With BLYP, we obtain for intermetallic ScRh3 (space group Pm-3m) a V/N of 16 Å3/atom. Experiment gives ScRh3 (Pm-3m) a volume of 14.83 Å³/atom (diffraction).
Calculations on cubic CdIn2S4 with LDA yield an a of 10.746 Å. Experimentally, CdIn2S4 (Fd-3m) has a = 10.797 Å.
Calculations on yttrium aluminum oxide (YAlO3) (space group Pnma) with r²SCANh yield a calculated smallest direct gap of 7.19 eV.
Calculations on CsCl-type RuAl with r²SCAN+rVV10 yield a compression modulus of 227 GPa. As measured, RuAl (Pm-3m) has a bulk modulus of 208 GPa.
Calculations on alpha-Al2O3 (space group R-3c) with r²SCAN, at 300 K with vibrations yield a V/N of 9 Å3/atom. Experimentally, Al2O3 (R-3c) has a volume of 8.50 Å³/atom (diffraction).
With vdW-DF2, we obtain for Ag2 Nb1 P2 S8 (space group Pnma) a formation energy of -0.4 eV/atom.
With SCAN, we obtain for Rh2S3 (space group Pbcn) an a of 8.499 Å, a b lattice parameter of 5.995 Å and a c of 6.151 Å. In the lab, it shows a = 8.462, b = 5.985, c = 6.138 Å (diffraction, on the paper's own axes).
Calculations on LuMnO3 (space group P63cm) with optB86b-vdW yield a compression modulus of 168 GPa.
With r2SCAN, we obtain for Fe2Ge3 (space group P-4c2) a formation energy of 0.1 eV/atom.
Calculations on Li2EuGeS4 (space group I-42m) with r2SCAN yield a net spin moment of 0.9 μB/atom.
Calculations on Mn3B4 (space group Immm) with vdW-DF2 yield a Mn spin magnetic moment ms of 1.74 Bohr magnetons. As measured, it has an ordered moment of 2.92 μB (orthorhombic, for Mn, 4.2 K, Mn I site).
With r2SCAN, we obtain for CsCl-type TlI (space group Pm-3m) a νTO(Γ) of 24.5 cm⁻¹. Experiment gives TlI (Pm-3m) a zone-centre TO phonon of 53 cm⁻¹ (CsCl type, infrared absorption).
With G0W0 and the Wannier-Mott model, for the lowest exciton, which may be dark or indirect, we obtain for zinc-blende InP (space group F-43m) (on the r2SCAN+rVV10 structure) (remark: with the binding by the Wannier–Mott model) a calculated optical band gap of 1.44 eV. Experiment gives InP (F-43m) a band gap of 1.35 eV (300 K).
With HSE06, we obtain for Cl4 Te1 (space group C2/c) (remark: it relaxed far from the starting structure) a calculated smallest direct gap of 4.17 eV.
Calculations on monoclinic GaTe with r2SCAN (remark: the highest polar mode's) yield a νTO(Γ) of 274 cm⁻¹.
With OFR2, we obtain for molybdenum fluoride (MoF5) (space group C2/m) an a of 9.484 Å, a b lattice parameter of 14.190 Å, a c of 5.057 Å and an angle β between lattice vectors a and c of 97.07 deg. In the lab, it shows a = 9.472, b = 14.12, c = 5.086 Å (single crystal, 100 K, single-crystal XRD, on the paper's own axes).
Calculations on beta-CdTeO3 (space group Pnma) with rVV10 yield a formation energy of -1.2 eV/atom. As measured, CdTeO3 (phase not stated) has a formation enthalpy of -645.6 kJ/mol (crystalline).
With HSEsol, we obtain for TiRh3 (space group Pm-3m) an a of 3.773 Å. In the lab, TiRh3 (Pm-3m) shows a = 3.823 Å (L1_2).
Calculations on bismuth cadmium sulfide (Bi2CdS4) (space group C2/m) with revTPSS yield a calculated energy gap of 1.4 eV.
With PBE, we obtain for intermetallic FeGa3 (space group P4_2/mnm) a longitudinal acoustic velocity (vL) of 5.31 km/s, a vT of 3.12 km/s and a Debye temperature of 406 K. Experiment gives it a Debye temperature of 382 K (single crystal, calorimetric, T^3 term of heat capacity below 3 K).
Calculations on H2 Mg7 O16 Si4 (space group C2) with AM05 (remark: in the model cell's axes, which needn't be the real crystal's) yield a single-crystal elastic constant C11 of 242 GPa, a single-crystal elastic constant C12 of 61.3 GPa, a single-crystal elastic constant C13 of 82.4 GPa, a single-crystal elastic constant C33 of 265 GPa, a single-crystal elastic constant C44 of 83.3 GPa and a single-crystal elastic constant C66 of 78.3 GPa.
Calculations on aluminum antimonide (AlSb) (space group F-43m) with PBE+D3 yield an effective isotropic shear modulus μ of 29.5 GPa, an isotropic modulus of elasticity E of 75.0 GPa, an isotropic Poisson's ratio of 0.270, a single-crystal elastic constant C11 of 81.3 GPa, a single-crystal elastic constant C12 of 40.8 GPa and a single-crystal elastic constant C13 of 40.8 GPa. Experimentally, it has a shear modulus of 31.9 GPa, a Young's modulus of 83 GPa (polycrystal, 298 K), a Poisson's ratio of 0.268 (isotropic average of measured elastic constants), a C11 of 87.69 GPa (single crystal, 298 K) and a C12 of 44.27 GPa (single crystal, 300 K).
With optB88-vdW, we obtain for zircon GdVO4 an a of 7.234 Å and a c of 6.371 Å. Experiment gives GdVO4 (I41/amd) a = 7.19, c = 6.33 Å (X-ray diffraction).
With HSEsol, we obtain for LiH (space group Fm-3m) a V/N of 8 Å3/atom. When it is measured, the volume is 8.45 Å³/atom (diffraction).
With PBEsol, we obtain for pyrochlore Cd2Re2O7 a formation energy of -1.4 eV/atom.
Calculations on Ni3S4 (space group Fd-3m) with PBE+U yield a net spin moment of 0.0 μB/atom.
Calculations on Ga2 Ge1 Na2 S6 (space group Fdd2) (on the r2SCAN structure) with r²SCAN0 yield a calculated smallest direct gap of 4.85 eV. Experiment gives it a band gap of 3.1 eV (orthorhombic).
With optB88-vdW, we obtain for cubic SrGeO3 a compression modulus of 168 GPa. In the lab, it shows a bulk modulus of 203 GPa (powder, synchrotron X-ray diffraction at 22-55 GPa).
With rVV10, we obtain for LiCa3OsO6 (space group R-3c) a V/N of 12 Å3/atom. In experiments on it, the volume is 12.17 Å³/atom (290 K, diffraction).
Calculations on Ni1 O4 S1 (space group Cmcm) with vdW-DF2 yield a formation energy of -1.2 eV/atom. Experiment gives it a formation enthalpy of -216 kcal/mol (298 K).
With G0W0@r²SCAN, we obtain for magnesium sulfide (MgS) (space group F-43m) (on the r2SCAN structure) a calculated energy gap of 5.5 eV.
Calculations on olivine LiMnPO4 with r2SCAN (remark: in its own antiferromagnetic order) yield a net spin moment of 0.0 μB/atom.